Computed values

Crystal & Space group & Case & Method & Remark & Result & observed \\
\hline
Al$_8$PAs$_5$Sb$_2$ & Cm, No. 8 & neutral vacant Al site (site 5 of 8), 32-atom host supercell, chemical potentials taken from the elemental phases & LDA & doubtful: it includes the strain energy of another functional's geometry & formation enthalpy 2.99 eV & - \\
CaIrP & I41md & (110) surface, 11.7 Å film & r2SCAN+SOC & - & DOS within ~0.2 eV of E$_F$ 0.348 states/eV per atom & - \\
Ti$_4$MoAl$_3$ & Cm, No. 8 & neutral Ti-on-Al antisite defect (next to 3 Al, 2 Mo and 7 Ti), 32-atom host supercell, chemical potentials taken from the elemental phases & r2SCAN & - & formation enthalpy 0.75 eV & - \\
Sr$_3$Ga$_2$As$_4$ & C2/m, No. 12 & Cd-for-Ga substitution, 1/6 substitution & HSE06 & - & DOS within ~0.4 eV of E$_F$ 0.179 states/eV per atom & - \\
strontium orthostannate & Pbam, No. 55 & - & WC & - & calculated maximum gap around the Fermi energy 2.469 eV; calculated E$_{gap}$ (HOMO-LUMO) 2.469 eV & Sr2SnO4 (Cmce): optical gap = 4.6 eV (roughly, at an unstated temperature, by optical absorption) \\
TiTaCo$_5$Pt & Pmm2, No. 25 & vanadium-for-Ta substitution, 1/4 substitution & r2SCAN-L & - & DOS within ~0.4 eV of E$_F$ 0.945 states/eV per atom & - \\
Ti$_2$RuSi$_2$ & - & film with its surfaces parallel to the (100) planes, around 9 Å in thickness, indices relative to the ordered structure's axes, outermost Ti exchanged for Ta & WC & - & DOS within ~0.2 eV of E$_F$ 0.511 states/eV per atom & - \\
CuInSTe & Cc, No. 9 & (010) surface, thickness t = 8.2 Å & HSE03 & - & ionisation energy 5.48 eV & - \\
Ba4Zn3AgPb4 & Imm2 & - & SevenNet-l3i5 (machine-learned potential) & - & Hill shear modulus 12.14 GPa; VRH-averaged elastic modulus E 32.18 GPa; highest zone-center phonon frequency of the computed cell 137.6 cm^-1; excess enthalpy over a mechanical mixture of P63/mmc BaZnPb and P63/mmc BaAgPb -2.767 meV atom⁻¹; Poisson's ratio ν$_H$ in the Hill approximation 0.326; v$_L$ (polycrystal) 2.630 km/s & - \\
VPt3S3Se5 & Cm & sheet, 1 layer & HSE06+D3(BJ) & - & maximum local spin moment 1.238 Bohr magnetons & - \\
Cd$_3$STe$_2$ & Imm2, No. 44 & - & r2SCAN & - & calculated minimum direct band gap 0.989 eV & - \\
AgTeF$_6$ & Fm$\bar{3}$m, No. 225 & - & r2SCAN & - & formation energy from the elements -1.87 eV/atom & - \\
MgIn2Po4 & I-42m & (101) surface, 17.1 Å film & HSE06 & - & ionisation energy 5.32 eV & - \\
MgCoF$_5$ & C2/c, No. 15 & Au-for-Mg substitution, 1/8 substitution & r2SCAN+rVV10 & not the ground state & total spin magnetic moment of the cell 31 Bohr magnetons; maximum local spin moment 3.194 Bohr magnetons & - \\
Cs$_2$K$_2$HgAs$_2$ & R$\bar{3}$m, No. 166 & neutral Hg-on-As antisite defect, calculated in a cell of 28 atoms & DD-r2SCANH & doubtful: the k-mesh, or the interpolation on it, may be too coarse & calculated maximum gap around the Fermi energy 0.916 eV; calculated E$_{gap}$ (HOMO-LUMO) 0.916 eV & - \\
BaCaSn$_2$O$_6$ & Pmn2$_1$, No. 31 & neutral vacant O site (site 2 of 4), calculated in a cell of 40 atoms & HSE06 & - & largest displacement magnitude among host-lattice atoms 0.157 Å & - \\
Pt$_7$Cu$_4$ & P$\bar{1}$, No. 2 & neutral Cu-on-Pt antisite defect (site 2 of 4), 33-atom host supercell, Cu-rich regime & BEEF-vdW & doubtful: it includes the strain energy of another functional's geometry & formation enthalpy -0.51 eV & - \\
Pd$_2$AgB & R3m, No. 160 & neutral vacant Pd site (site 2 of 2), calculated in a cell of 28 atoms & BEEF-vdW & - & DOS within ~0.4 eV of E$_F$ 0.233 states/eV per atom & - \\
UHg$_2$ & P6/mmm, No. 191 & - & r2SCAN & - & calculated energy band gap 0.00 eV & - \\
Pt12Ni3Cu & P4/mmm & - & PBEsol & - & unit-cell edge length a 3.832 Å; unit cell dimension c 15.29 Å & - \\
Cs$_4$PtO$_4$ & C2/m, No. 12 & - & PBEsol & - & θ$_D$^el 167.8 K & - \\
Sr$_2$Au$_2$Bi & Cmmm, No. 65 & (110) surface, thickness t = 13.5 Å & r2SCAN & - & DOS within ~0.2 eV of E$_F$ 0.289 states/eV per atom & - \\
Ag6CuPt7 & Amm2 & - & MACE-MPA-0 (machine-learned potential) & - & Hill shear modulus 47.64 GPa; VRH-averaged elastic modulus E 128.4 GPa; highest zone-center phonon frequency of the computed cell 174.9 cm^-1; excess enthalpy over a mechanical mixture of I4/mmm Ag$_3$Cu$_4$ and I4/mmm Ag$_3$Pt$_4$ -31.00 meV atom⁻¹; Poisson's ratio ν$_H$ in the Hill approximation 0.348; v$_L$ (polycrystal) 3.668 km/s & - \\
Mg$_3$VRh$_4$ & R$\bar{3}$m, No. 166 & Cu-for-Rh substitution (next to 7 Mg, 6 Rh and 1 V), 1/16 substitution & HSE06 & - & substitutional energy 1.26 eV & - \\
strontium stannate & P2$_1$/m, No. 11 & P-for-O substitution (site 2 of 3), 1/18 substitution & LDA & - & total spin magnetic moment of the cell 0.999 Bohr magnetons; maximum local spin moment 0.287 Bohr magnetons & - \\
MoRh4Pt4 & I4/mmm & - & SevenNet-0 (machine-learned potential) & - & Hill shear modulus 60.98 GPa; VRH-averaged elastic modulus E 168.7 GPa; C$_{11}$ 340.0 GPa; C$_{12}$ 154.5 GPa; C$_{13}$ 221.0 GPa; C$_{33}$ 292.9 GPa & - \\
Ir$_3$Rh$_5$Co$_8$ & P3m1, No. 156 & Fe-for-Co substitution (site 8 of 8), x_Fe = 12.5% & PBEsol & - & DOS within ~0.4 eV of E$_F$ 1.212 states/eV per atom; spin polarisation near the Fermi level -19.11 %; total spin magnetic moment of the cell 15.68 Bohr magnetons; maximum local spin moment 2.663 Bohr magnetons & - \\
A15 Mo$_3$Sn & Pm$\bar{3}$n, No. 223 & Mg-for-Mo substitution, 1/24 substitution & r2SCAN & - & DOS within ~0.4 eV of E$_F$ 0.539 states/eV per atom & - \\
Ti3Ir2NiGa3 & P-62m & - & PBEsol & - & bulk elastic modulus 190 GPa & - \\
Pb$_4$SnSSe$_4$ & C2/m, No. 12 & - & HSE06 & - & unit-cell edge length a 14.31 Å; length of lattice vector b 4.312 Å; unit cell dimension c 10.57 Å; D$_{calc}$ 7.580 g/cm^3; mean nearest-neighbour (NN) spacing 3.011 Å; ∠(a, c) of the conventional cell 119.5 degrees & - \\
CsAuSe$_3$ & C2/c, No. 15 & (110) surface, thickness t = 11.0 Å & PBEsol+D3(BJ) & - & EA 3.57 eV & - \\
Mg4La2AuAg & Amm2 & - & PBEsol & without LO-TO splitting & highest Γ-point phonon frequency 247 cm^-1 & - \\